Simulation summary

Compound	Space group	experimental value	Theory	Remark	Result
zinc blende Si0.5Ge0.5	-	Si0.5Ge0.5 (diamond-type random alloy, Fd-3m): highest zone-centre phonon = 490 cm⁻¹ (film, 300 K, Raman scattering)	optB88-vdW	without LO-TO splitting	highest Γ-point phonon frequency 396 cm⁻¹
Nb2O5 (niobium pentoxide)	Cmmm	-	DFT-PBE	-	hole effective mass (harmonic mean over directions) 2.098 m_e